Calculated properties

According to DFT-r2SCAN, LiIn (Fd-3m) has an average volume per atom of 19.8 A^3/atom. Measurements on it find a volume of 19.53 Å³/atom (diffraction).